Comparing methods with experiment: volume

C6H5FN2O (P21/c): measured: 10.53 Å³/atom (293 K, diffraction) | calculated: r2SCAN+rVV10 9.69 Å³/atom
Ba2SnS4 (Pna21): measured: 29.54 Å³/atom (diffraction) | calculated: r2SCAN+rVV10 29.7 Å³/atom
nasonite (Ca4Pb6Si6O21Cl2): measured: 14.97 Å³/atom (diffraction) | calculated: r2SCAN+rVV10 14.85 Å³/atom
chalcopyrite TlCuSe2: measured: 24.81 Å³/atom (diffraction) | calculated: DFT-HSE06 25.77 Å³/atom; DFT-PBE 26.71 Å³/atom; rVV10 27.18 Å³/atom; PET-MAD-S 1.6+D3(BJ) (machine-learned potential) 25.17 Å³/atom; DFT-r2SCAN 25.7 Å³/atom; B1WC 24.75 Å³/atom; RPBE 27.9 Å³/atom; DFT (LDA) 24.25 Å³/atom
alpha-VTeO4: measured: 12.78 Å³/atom (diffraction); 13.41 Å³/atom (diffraction) | calculated: MACE-MPA-0 (machine-learned potential) 13.39 Å³/atom; DFT-PBE 13.06 Å³/atom; r2SCAN+U 12.84 Å³/atom; PET-OMat-S+D3(BJ) (machine-learned potential) 12.72 Å³/atom; DFT-HSE06 12.84 Å³/atom; DFT-PBEsol 12.27 Å³/atom; DFT-r2SCAN 12.72 Å³/atom; PET-OMat-S (machine-learned potential) 13.25 Å³/atom
Cs2CuCl4 (Pnma): measured: 32.86 Å³/atom (diffraction); 32.88 Å³/atom (diffraction); 32.85 Å³/atom (diffraction) | calculated: SCAN 32.56 Å³/atom; r2SCANh 33.12 Å³/atom; r2SCAN+D4 32.45 Å³/atom; DFT-HSE06 34.68 Å³/atom; DFT-PBEsol 31.74 Å³/atom; PBE0 34.58 Å³/atom; DFT-r2SCAN 33.08 Å³/atom; DFT-PBE 35.19 Å³/atom
C6H8AuCl5N4 (C2/c): measured: 14.07 Å³/atom (213 K, diffraction) | calculated: r2SCAN+rVV10 13.54 Å³/atom
B2 YAu (Pm-3m): measured: 22.54 Å³/atom (diffraction) | calculated: DFT-PBEsol 22.34 Å³/atom; DFT-HSE06 23.18 Å³/atom; DFT-PBE 23.4 Å³/atom; RPBE 24.11 Å³/atom; HSE06+D3 21.95 Å³/atom; PBE0 23.19 Å³/atom; r2SCAN+rVV10 22.72 Å³/atom; DFT-r2SCAN 23.04 Å³/atom
monoclinic L-histidine (C6H9N3O2): measured: 8.97 Å³/atom (diffraction); 9.02 Å³/atom (295 K, diffraction); 8.85 Å³/atom (105 K, diffraction); 8.80 Å³/atom (5 K, diffraction) | calculated: SevenNet-0+D3(BJ) (machine-learned potential) 8.479 Å³/atom; rVV10 8.658 Å³/atom; r2SCAN+D3(BJ) 8.417 Å³/atom; r2SCAN+rVV10 8.45 Å³/atom
K2UW2O10 (Pnma): measured: 15.20 Å³/atom (diffraction) | calculated: DFT-r2SCAN 15.35 Å³/atom
(NH4)2HgCl4·H2O (Pbam): measured: 12.91 Å³/atom (299 K, diffraction) | calculated: r2SCAN+rVV10 12.17 Å³/atom
C5H5N2NaO4 (P-1): measured: 10.53 Å³/atom (93 K, diffraction) | calculated: r2SCAN+rVV10 10.24 Å³/atom
C3H4N9O3Rb (P-1): measured: 12.07 Å³/atom (100 K, diffraction) | calculated: r2SCAN+rVV10 11.38 Å³/atom
C32H40N2S2 (P-1): measured: 9.28 Å³/atom (100 K, diffraction) | calculated: r2SCAN+rVV10 8.72 Å³/atom
ErMn2 (P63/mmc): measured: 17.35 Å³/atom (diffraction) | calculated: DFT-r2SCAN 19.45 Å³/atom
CsSr2Nb3O10 (P4/mmm): measured: 14.71 Å³/atom (diffraction) | calculated: DFT-PBEsol 14.78 Å³/atom; DFT-r2SCAN 14.98 Å³/atom; r2SCAN+D3(BJ)-ATM 14.86 Å³/atom; SevenNet-l3i5 (machine-learned potential) 15.69 Å³/atom; DFT-HSE06 14.94 Å³/atom